Computed values

1. isolated Ru adatom on Ru(0001): RPBE (remark: the same calculation in r2SCAN+rVV10 missed its lab check on metal adatoms; functionals disagree on its spin) Ead, free-atom reference (negative for exothermic adsorption) -4.788 eV
2. a-Si3N4 surface bearing 4.3 NH2 groups and 4.3 NH groups per nm², bis(ethylbenzene)molybdenum adsorbed on a full inhibitor layer of acetic acid (bound by AcOH + NH2* → C2H3O2* + NH3; 4.3 per nm²), less one molecule per cell,, A = 1.16 nm² per cell: optB88-vdW//r2SCAN+rVV10 (remark: not checked against measurements; one patch of a glass that a learned potential made; the slab has a lower form) adsorption energy for molecular (undissociated) adsorption, negative if favourable -1.34 eV
3. hydroxylated (010) surface of β-Ga2O3 with terminal and bridging OH densities of 5.8 and 5.8 nm⁻² respectively, band of the Ga-O stretch of OH bonded to Ga (the 3rd highest in wavenumber of 3 such; 2 modes per cell), in-plane cell area of 1.4 nm²: PBEsol (remark: not checked against measurements) infrared band strength per cell for out-of-plane polarisation 6.2 km/mol
4. amorphous InGaZnO_x (In/Ga/Zn molar ratio 5/1/6), O atom (of a hydroxyl; neighbours Zn at 2.10 Å (which has 4 O), In at 2.28 Å (5 O), In at 2.36 Å (6 O); H at 0.998 Å; 1.0 Å from the defect) at interstitial H (charge +1; as a hydroxyl; nearest metals Zn at 2.5 Å, In at 2.6 Å, In at 2.7 Å, In at 3.1 Å and Ga at 3.2 Å): HSE06 on r2SCAN geometries (remark: such values missed their lab check; a learned potential made the glass) C_Q(¹⁷O) -4.04 MHz, quadrupole asymmetry parameter η 0.57
5. W/Ag(100), single adatom at a close-packed step: r2SCAN+rVV10 (remark: this method missed its lab check on metal adatoms; one such structure, met by chance) E_ads relative to the isolated atom, incorporated or surface-restructured configuration -3.697 eV
6. La-substituted wurtzite GaN (8.33% cation-site substitution), cell and ions relaxed to zero stress, single Ga44La4N48 SQS cell: r2SCAN+rVV10 average Born effective charge of Ga perpendicular to the c axis 2.67 e, average Born effective charge of Ga along the c axis 2.79 e, average Born effective charge of La perpendicular to the c axis 3.90 e, average Born effective charge of La along the c axis 4.03 e, average Born effective charge of N perpendicular to the c axis -2.77 e, average Born effective charge of N along the c axis -2.89 e
7. cubic diamond (C), Cl on a lattice site, charge 0, spin 3/2, about C2v symmetry, nucleus: C with 4 C at 1.52 to 1.55 Å, 2.3 Å from the atom with the most spin, mean of 2 alike: HSE06 (remark: the ground state is unsure) smallest-magnitude principal value of the ¹³C hyperfine tensor 8.25 MHz, principal ¹³C hyperfine coupling constant of intermediate magnitude 8.44 MHz, ¹³C hyperfine tensor eigenvalue with the largest absolute value 10.7 MHz, core spin-polarisation contribution to the ¹³C Fermi contact term -0.39 MHz
8. third intermediate in the aqueous cleavage of the Si-O bond of SiF3-OSi(OSiH3)3 (a cluster model of SiO2) by F⁻, 3 further explicit waters, etchant at 1 mol/L, associative path; at this point: adduct: ωB97M-V/SMD//B3LYP-D4 Wiberg bond index of the Si–O bond to the leaving group 0.32, IAO charge on the central Si atom 1.98 e, IAO charge on the leaving O -0.85 e
9. OH-terminated amorphous HfO2 (6.7 OH nm⁻²), O atom (in ClOS; bonded to S, and to Hf of the surface) of reacted SOCl2 (split into ClO2S (with O from the slab, on Hf) and Cl (on Hf)), surface concentration Γ = 0.84 nm⁻²: HSE06 ΔSCF on r2SCAN+rVV10 geometries (remark: not checked against measurements; one small patch, and a learned potential made the glass; other products may be lower) O 1s BE shift (reference: O attached to S in SOCl2 vapor) -2.65 eV
10. Al2Cu (No. 140), Al-site Mo: r2SCAN (remark: not checked against measurements) ΔEf relative to the most stable Mo site (Cu-rich limit set by E_f = 0 for a native defect) 0.00 eV, ΔEf relative to the most stable Mo site (Al-rich limit set by E_f = 0 for a native defect) 0.19 eV, formation energy relative to the most stable Mo site, at the midpoint of the chemical potential range 0.00 eV
11. TiN (100), bare, reaction MoOCl4 → MoOCl3* + Cl* at a full inhibitor layer of bis(dimethylamino)dimethylsilane (bound by SiMe2(NMe2)2 → SiC4H12N* + C2H6N*; 1.1 per nm²), supercell area 1.78 nm², p_gas = 10 Pa: transition-state theory on r2SCAN+rVV10 (remark: not checked against measurements; with estimated vibrations) activation energy for reaction out of the adsorbed state from the Arrhenius equation at 400 °C 1.02 eV, log10 of the prefactor of the reaction from the adsorbed state in s⁻¹ at 400 °C 13.2, log10 of the first-order rate constant for reaction of the adsorbed species, in s⁻¹, at 400 °C 5.6, log10 kr (reverse reaction, kr in s⁻¹) at 400 °C 12.3, log10 of forward reaction events per site per second at 400 °C, disregarding the reverse reaction 4.1
12. the gas-phase dissociative ionization e⁻ + W(CO)4(N2) → W(CO)4⁺ + N2 + 2 e⁻: ωB97M-V//ωB97X-D3(BJ) (remark: not checked against measurements; far from the other functionals) thermodynamic energy threshold E_thr at 0 K 8.79 eV
13. surface reaction hfac(ads) + H2O2(ads) → Hhfac(ads) + OOH(ads) on Ir(111), Hhfac: hexafluoroacetylacetone (enol), hfac: hexafluoroacetylacetonate: rev-vdW-DF2 (remark: not checked against measurements) ΔEr (each adsorbed species calculated separately) -0.07 eV
14. alpha-GeSe, Se-site As: r2SCAN+rVV10 Bader charge of the As atom in charge state 0 -0.52 e, Bader charge of the As atom in charge state -1 -0.62 e
15. amorphous In-Ga-Zn oxide (In:Ga:Zn = 1:3:2), Zn atom (neighbours O at 1.96, 1.97 and 1.98 Å; H at 1.69 Å; nearest metal Ga at 3.27 Å; 1.69 Å from the defect) at interstitial H (charge -1; as H on metal; nearest metals Zn at 1.7 Å, Zn at 2.1 Å, Ga at 2.5 Å, In at 3.2 Å and Zn at 3.4 Å): r2SCAN ΔSCF (remark: not checked against measurements; a learned potential made the glass; usually not the lowest form at this charge; without the cell's charged background, about 0.2 eV higher per unit of positive charge) Zn 2p XPS binding energy shift vs. the mean over Zn atoms in the defect-free film -0.42 eV
16. CH3CHCH adsorbed on Mo(110): r2SCAN+rVV10//rev-vdW-DF2 (remark: the same calculation in rev-vdW-DF2 missed its lab check; some starts fell apart, so it may be short-lived) E_f (vs. CH4(g), H2(g)) 1.44 eV
17. ScRu2 (P63/mmc): r2SCAN (remark: not checked against measurements) Fermi surface area (both spin channels included) 30.2 Å⁻², Fermi velocity averaged over the Fermi surface 3.47 ×10⁵ m/s, g(EF), electronic density of states per atom at the Fermi level 1.03 states/(eV atom)
18. the gas-phase dissociation ZrCpF3 → ZrCpF2 + F: r2SCAN-D4//ωB97X-D3(BJ) (remark: not checked against measurements) bond dissociation energy D_0 6.45 eV
19. ZnO (P63mc), I2 stacking fault on (0001), with 2×10²⁰ free holes per cm³: LDA on r2SCAN geometries (remark: not checked against measurements) fault energy per unit area 51.3 mJ/m²
20. LiIrAl2 (Fm-3m): r2SCAN cell parameter a 6.003 Å; vs measured: a = 6.006 Å (diffraction)
21. gaseous Rh(CO)(N2), name: carbonyl(dinitrogen)rhodium: ωB97M-V//ωB97X-D3(BJ) change in cation energy upon geometry optimization from the neutral structure -0.17 eV, energy change of the anion on relaxation from the neutral geometry -0.15 eV
22. antipolar orthorhombic (Pbca) ZrO2 with Sc on 12.5% of the cation sites and compensating vacancies on 3.12% of the O sites, stress-free, one quasi-random Zr28Sc4O62 cell: r2SCAN+rVV10 effective CN of Sc 6.4, average first-shell bond length of Sc 2.140 Å, effective CN of Zr 6.6, average first-shell bond length of Zr 2.140 Å, effective CN of O 3.4, average first-shell bond length of O 2.141 Å
23. the gas-phase protolysis MoH2Cp2 + CH3OH → MoH(CH3O)Cp2 + H2: r2SCAN-D4//ωB97X-D3(BJ) (remark: the same calculation in ωB97M-V missed its lab check on transition metals' reaction enthalpies) enthalpy change from reactants to products at 298 K 11.4 kJ mol⁻¹
24. Hf0.5Zr0.5O2 in the tetragonal P42/nmc phase with 3.12% lutetium and 3.12% tantalum substitution on the cation sublattice, cell and ions relaxed to zero stress, single Hf15Zr15LuTaO64 SQS cell: r2SCAN+rVV10 volume per cation site 33.32 Å³